Calculated properties

At the r2SCAN level, Cr3C6Sb2Te2 (P-3m1) (remark: the magnetic order is undecided) shows a net magnetization of 0.23 μB/atom.
According to r2SCAN, orthorhombic Dy2Ir3Ga9 (Cmcm, No. 63) has a ρ of 11.03 g/cm^3, an E_compound − E_competing phases of -62 meV/atom and a DOS at the Fermi level of 0.25 per eV per atom.
According to HSE06, rhombohedral Tl3InO6 (R3, No. 146) has a net magnetization of 0.00 μB/atom.
According to r2SCAN, hexagonal CoNi (P-6m2, No. 187) has a net magnetization of 1.28 μB/atom. As measured, Co0.5Ni0.5 (alloy, fcc, Fm-3m) has a saturation moment per atom of 1.173 μB (298 K).
According to the study of doping limits (r2SCAN+rVV10, against HSE06's band edges), monoclinic Ga12SbP11 (Cm, No. 8) has a p-type dopability limit above the valence band edge of -1.18 eV and an n-type Fermi-level limit below EC of 0.16 eV.
According to r2SCAN, tetragonal NiPd4InAs (P4/mmm, No. 123) has a formation energy of -0.40 eV/atom.
At the r2SCAN level, the orthorhombic Sc5Pd4Pt5ZnSn4 (152) surface (Imm2, No. 44) shows a surface energy σ of 1.18 J/m².
At the r2SCAN level, the (150) surface plane of orthorhombic MgSe (magnesium selenide) (Cmcm, No. 63) shows a surface energy σ of 0.27 J/m².
At the HSE06 level, orthorhombic MgCdBe2S4 (C222_1, No. 20) shows a computed band gap of 4.01 eV.
At the r2SCAN level, orthorhombic CaGd2MgAlSi3O11N (F222, No. 22) shows a formation energy of -3.17 eV/atom.
According to r2SCAN+D4, trigonal LiTa2S6 (P-31m, No. 162) has an average volume per atom of 20.0 Å^3/atom.
At the r2SCAN level, Ba3(O2)4 (P21/m) shows a ⟨γ⟩_Wulff of 0.24 J/m², a percentage area of the main crystallographic form in the equilibrium habit of 61 %, a Wulff shape flatness of 3.04, an elongation of the equilibrium morphology of 1.09, a Wulff shape sphericity Ψ of 0.69 and a formation energy at a particle size of 5 nm of -1.629 eV/atom.
At the r2SCAN level, tetragonal CeOsSi (P4/nmm, No. 129) shows an average volume per atom of 20.4 Å^3/atom. Experiment gives CeOsSi (P4/nmm) a volume of 20.02 Å³/atom (diffraction).
At the r2SCAN+rVV10 level, rhombohedral BiAl(BO3)2 (R-3, No. 148) shows an average volume per atom of 10.1 Å^3/atom.
According to r2SCAN, hexagonal Fe9Ge2As (P6_3/mmc, No. 194) has a net magnetization of 1.97 μB/atom.
At the r2SCAN level, Ra2BaLaPd4 (Pm) shows an average volume per atom of 30.4 Å^3/atom.
At the r2SCAN level, orthorhombic TiAl2Si (Pmma, No. 51) shows a shear modulus G of 64 GPa and a Young's modulus of 162 GPa.
At the r2SCAN level, rhombohedral TiVRe10N6 (R3m, No. 160) shows a bulk modulus K of 395 GPa.
At the r2SCAN level, trigonal In2ThN2 (P3m1, No. 156) shows a formation energy of -0.67 eV/atom.
At the r2SCAN+rVV10 level, rhombohedral Y2Al2Si2As (R-3m, No. 166) shows a bulk modulus K of 86 GPa.
According to HSE06, cubic Ni3V2O8 (nickel orthovanadate) (P4_332, No. 212) has a computed smallest direct band-gap energy Eg,dir of 4.08 eV, a ρ of 4.83 g/cm^3 and an E_compound − E_competing phases of 14 meV/atom. When Ni3V2O8 (Cmce) is measured, the density is 4.86 g/cm³ (powder, X-ray density, X-ray and neutron diffraction). When Ni3V2O8 (Kagome staircase, commensurate antiferromagnetic state, Cmce) is measured, the band gap is 2.35 eV (single crystal, 1.6 K, optical absorption).
According to r2SCAN, cubic Sc4Pb3 (I-43d, No. 220) has a net magnetization of 0.00 μB/atom.
At the r2SCAN+rVV10 level, LiSr3AlSb2Se2 (R3m) shows a formation energy of -1.47 eV/atom.
According to r2SCAN, the half-Heusler HfPtGe (111) surface (F-43m, No. 216) has a surface energy σ of 1.85 J/m².
According to r2SCAN, hexagonal Ti12Tl5C8 (P-6m2, No. 187) has a shear modulus G of 99 GPa.
At the r2SCAN level, monoclinic Ta11TcGe24 (C2, No. 5) shows a ρ of 10.93 g/cm^3, an E_compound − E_competing phases of 135 meV/atom, an energy of cohesion of 5.28 eV/atom and a DOS at the Fermi level of 0.36 per eV per atom.
According to r2SCAN, tetragonal Cd2InGaGe2N6 (I-42d, No. 122) has a clamped-ion permittivity ε∞ computed with the r2SCAN functional of 6.55.
At the r2SCAN+rVV10 level, CaBiMn2GaO8 (P21/m) shows a maximum magnetic moment on an individual atom of 2.45 μ_B, a magnetic polarization J of 0.00 T and an energy gain of the FM state over the most stable alternative spin configuration of -5 meV per magnetic atom.
According to r2SCAN, GeSi7C8 (R3m) has a shear modulus G of 189 GPa and a Young's modulus of 439 GPa.
At the r2SCAN level, MnAs2O6 (P63/mcm) shows a computed band gap of 2.65 eV.
According to r2SCANh, tetragonal Ta3Ir2PtAl2Sb (I-4m2, No. 119) has a net magnetization of 0.00 μB/atom.
According to r2SCANh, CdI2-type manganese dioxide has an average volume per atom of 11.0 Å^3/atom. Measurements on MnO2 (P42/mnm) find a volume of 9.25 Å³/atom (diffraction).